In experiments on CrN (Fm-3m), the volume is 8.92 Å³/atom (diffraction). At the PET-OMat (a learned potential that was trained on PBE), at its own relaxed structure and not DFT's level, rock-salt CrN in Fm-3m shows a volume of 8.8 Å³/atom.
In the lab, CsAu (Pm-3m) shows a volume of 38.60 Å³/atom (293 K, diffraction). According to r2SCAN, CsCl-type CsAu in Pm-3m has a volume of 39.3 Å³/atom.
According to HISS, rock-salt YbS (on the r2SCAN structure) has a calculated least direct gap of 1.42 eV.
At the r2SCAN-L level, zinc-blende AlP in F-43m shows a volume of 20.4 Å³/atom.
As measured, MgO (Fm-3m) has a volume of 9.34 Å³/atom (diffraction). At the r2SCAN+D3 level, MgO (magnesium oxide) shows a volume of 9.2 Å³/atom.
When CdSe (F-43m) is measured, a = 6.077 Å (zinc blende). According to PBE0, zinc-blende CdSe in F-43m has a lattice constant a of 6.138 Å.
In the lab, CsHoZnTe3 (Cmcm) shows a volume of 35.31 Å³/atom (153 K, diffraction). At the revTPSS level, CsHoZnTe3 (cesium holmium zinc telluride) in Cmcm shows a volume of 36.1 Å³/atom.
According to HSE06, Nb4AlC3 MAX phase has a volume of 12.8 Å³/atom.